First-principles data

1. PtSrP₂O₇ [Imma]: r2SCAN volume 13.7 Å³/atom
2. ReBa₂RbN₄ [Pmn2₁]: r2SCAN volume 20.5 Å³/atom
3. K5V3F14 [Cccm]: r2SCAN+U volume 15.3 Å³/atom
4. AgLi₂Br₃ [Imm2]: r2SCAN+rVV10 volume 25.9 Å³/atom
5. AgPdIrLa₂ [P4/nmm]: r2SCAN volume 24.2 Å³/atom
6. Ca3Th2UN6 [C2/m]: r2SCAN volume 16.1 Å³/atom
7. ordered YSe₀.₈S₀.₂ [I4/mmm]: r2SCAN volume 23.4 Å³/atom
8. Al₇Cu₄Y₃ [C2/m]: r2SCAN volume 17.6 Å³/atom
9. BiIn4SnSe8 [R3m]: r2SCAN+rVV10 volume 28.9 Å³/atom
10. C₇H₁₁N₃O₂S [P1̄]: r2SCAN+rVV10 volume 9.3 Å³/atom [lab value: volume 9.69 Å³/atom (273 K, diffraction)]
11. PtPd₆Ni₂Ca₃ [R3̄m]: r2SCAN volume 17.6 Å³/atom
12. C15H12N4O4 [P-1]: r2SCAN+rVV10 volume 9.1 Å³/atom
13. Ga₁₂InZn₆ [R3̄m]: r2SCAN volume 18.0 Å³/atom
14. Ga₂Co₃Ca [P6/mmm]: r2SCAN volume 15.1 Å³/atom
15. RuIrGaAl [F-43m]: r2SCAN volume 13.4 Å³/atom
16. C₁₂H₈Cl₂O₉Pb₂S₂ [P1̄]: r2SCAN+rVV10 volume 12.2 Å³/atom
17. PtVB [Cmcm]: r2SCAN volume 11.2 Å³/atom
18. Cs3In2Br7 [I4/mmm]: r2SCAN+rVV10 volume 38.2 Å³/atom
19. AlHf₂Si₃ [Amm2]: r2SCAN volume 16.5 Å³/atom
20. Cs₂B₁₂I₁₂ [R3̄]: r2SCAN+rVV10 volume 30.1 Å³/atom
21. NbTiFeO₆ [P4₂nm]: r2SCAN+U volume 10.9 Å³/atom
22. RuTi₆Si₂ [P6̄2m]: r2SCAN volume 15.7 Å³/atom
23. Au₆Mg₅ [Immm]: r2SCAN volume 18.1 Å³/atom
24. TiLi₂Cl₆ [R3̄]: r2SCAN+rVV10 volume 20.9 Å³/atom